{"compound": "FeNiBr₄", "system": "ultrathin sheet", "method": "PBE", "density of electronic states g(E) within roughly 0.2 eV on either side of the Fermi level [states/eV per atom]": 0.658, "degree of spin polarisation around EF [%]": -99.99, "largest single-site spin moment (m_max) [μB]": 3.514}
{"compound": "CdSnO2", "space_group": "Cmc21", "method": "rVV10", "E_f [eV/atom]": -1.25}
{"compound": "trigonal Hf₂WMo₃N₆", "space_group": "P3m1, no. 156", "system": "at a pressure of 4 GPa", "method": "r²SCAN", "cell length a [Å]": 2.899, "lattice constant c [Å]": 17.23, "D_calc [g/cm^3]": 12.08, "average nearest-neighbor distance ⟨dNN⟩ [Å]": 2.193, "distance from nitrogen to the closest atom in its first coordination shell [Å]": 2.168, "first-shell N bond distance (max.) [Å]": 2.257}
{"compound": "cubic ZnS", "system": "shear strain of +1.5% between the [001] and [110] directions", "method": "Stillinger-Weber (force field)", "strain energy [meV atom⁻¹]": 0.329, "τ [GPa]": 0.360}
{"compound": "monoclinic InGaS₃", "space_group": "C2/m, no. 12", "system": "-2% biaxial strain parallel to (100)", "method": "PBE", "first-shell Ga bond distance (max.) [Å]": 2.316, "εzz (z normal to the (100) plane) [%]": 6.047}
{"compound": "Cu2GaInO4", "space_group": "P-3m1", "method": "r²SCAN", "remark": "without LO-TO splitting", "highest optical phonon frequency at Γ [cm^-1]": 740}
{"compound": "monoclinic Hf₂ZrTiO₈", "space_group": "P2, no. 3", "method": "HSE06", "theoretical band gap Eg [eV]": 4.62}
{"compound": "orthorhombic Au₃TaS₂Te₂", "space_group": "Cmm2, no. 35", "method": "LDA", "B0 [GPa]": 42}
{"compound": "Cr3B4", "space_group": "Immm", "method": "LDA", "mean atomic volume [A^3/atom]": 7.6, "expt.": "volume = 8.20 Å³/atom (diffraction)"}
{"compound": "Pt2GeSi", "space_group": "Pmc21", "system": "+1.5% biaxial strain in the (001) plane", "method": "PW91", "density of electronic states g(E) within roughly 0.2 eV on either side of the Fermi level [states/eV per atom]": 0.257}
{"compound": "rhombohedral LiBi₆Se₈", "space_group": "R3̄, no. 148", "method": "PET-OMAD-S (machine-learned potential)", "E_f [eV/atom]": -0.34}
{"compound": "orthorhombic LiCaN", "space_group": "Pnma, no. 62", "system": "-1% biaxial strain parallel to (001)", "method": "PBEsol", "remark": "without LO-TO splitting", "highest optical phonon frequency at Γ [cm^-1]": 645}
{"compound": "tetragonal La₂ScTiO₆", "space_group": "P4/mmm, no. 123", "system": "lattice fixed to that of La₂ScAlO₆", "method": "PBE", "density of electronic states g(E) within roughly 0.2 eV on either side of the Fermi level [states/eV per atom]": 0.372}
{"compound": "monoclinic CdHg₂S₃", "space_group": "Cm, no. 8", "system": "-3% biaxial strain parallel to (100)", "method": "PET-MAD-S 1.6+D3(BJ) (machine-learned potential)", "strain energy [meV atom⁻¹]": 11.27, "average of the two in-plane principal stresses (tension taken as positive) [GPa]": -2.362}
{"compound": "C15 ZrV₂", "method": "MACE-MPA-0 (machine-learned potential)", "min. optical phonon freq. at Γ (imag. as negative) [cm^-1]": -26.04}
{"compound": "orthorhombic Hf₂AlTiC₄", "space_group": "Pmmm, no. 47", "system": "uniaxial strain ε = -0.5% along [100]", "method": "LDA", "theoretical band gap Eg [eV]": 0.00}
{"compound": "tetragonal Sr₆CN₂S", "space_group": "P4/mmm, no. 123", "method": "PBEsol", "remark": "without LO-TO splitting", "highest optical phonon frequency at Γ [cm^-1]": 454}
{"compound": "SnSi3Ge4", "space_group": "P3m1", "method": "PBEsol", "E_f [eV/atom]": 0.07}
{"compound": "pyrite-type RuS2", "space_group": "Pa-3", "system": "-1.5% biaxial strain in the (001) plane", "method": "PET-OMat-S (machine-learned potential)", "mean atomic volume [A^3/atom]": 14.6, "expt.": "unstrained RuS2 (Pa-3): volume = 14.72 Å³/atom (diffraction)"}
{"compound": "tetragonal La₂CoAlO₆", "space_group": "P4/mmm, no. 123", "method": "MACE-MPA-0 (machine-learned potential)", "mean atomic volume [A^3/atom]": 11.3}
{"compound": "orthorhombic AlPS₄", "space_group": "I222, no. 23", "method": "HSE06", "theoretical band gap Eg [eV]": 3.49}
{"compound": "SnTiSe4", "space_group": "I-4", "method": "GLLB-SC", "me* [mₑ]": 0.60}
{"compound": "Cd2AsI", "space_group": "P3m1", "system": "+1.5% shear strain between [0001] and [1-100]", "method": "PET-OMAD-S+D3(BJ) (machine-learned potential)", "remark": "without LO-TO splitting", "highest optical phonon frequency at Γ [cm^-1]": 225}
{"compound": "GeSi3", "space_group": "C2", "system": "-1.5% biaxial strain in the (001) plane", "method": "GFN1-xTB (tight binding)", "strain energy [meV atom⁻¹]": 4.335, "average of the two in-plane principal stresses (tension taken as positive) [GPa]": -1.971}
{"compound": "rhombohedral ordered In₀.₅Al₀.₅Bi", "space_group": "R3̄m, no. 166", "method": "PET-OMAD-S (machine-learned potential)", "min. optical phonon freq. at Γ (imag. as negative) [cm^-1]": 49.69}
{"compound": "Li2AuBi", "space_group": "F-43m", "method": "PBE", "mean atomic volume [A^3/atom]": 19.6, "expt.": "volume = 18.38 Å³/atom (diffraction)"}
{"compound": "trigonal ordered ReS₁.₅Se₀.₅", "space_group": "P3̄m1, no. 164", "method": "PBE+D3(BJ)", "mean atomic volume [A^3/atom]": 17.2}
{"compound": "orthorhombic Pb₃TiZr₂O₉", "space_group": "Cmmm, no. 65", "system": "at a pressure of 6 GPa", "method": "r2SCAN+rVV10", "remark": "doubtful", "hole effective mass (harmonic mean over directions) [mₑ]": 0.481}
{"compound": "monoclinic PtNiSi₂", "space_group": "Pm, no. 6", "method": "SCAN", "remark": "doubtful: it includes the strain energy of another functional's geometry", "E_f [eV/atom]": -0.67}
{"compound": "high-temperature LaIr₂Si₂", "system": "uniaxial strain ε = +2% along [001]", "method": "optB88-vdW", "remark": "doubtful", "density of electronic states g(E) within roughly 0.2 eV on either side of the Fermi level [states/eV per atom]": 0.610}
{"compound": "simple cubic Bi", "method": "r²SCAN", "mean atomic volume [A^3/atom]": 34.4, "expt.": "Bi (R-3m): volume = 35.07 Å³/atom (78 K, diffraction)"}
{"compound": "rhombohedral Pb₂ZrTiO₆", "space_group": "R3m, no. 160", "system": "+1% biaxial strain parallel to (0001)", "method": "r²SCAN", "theoretical band gap Eg [eV]": 3.04}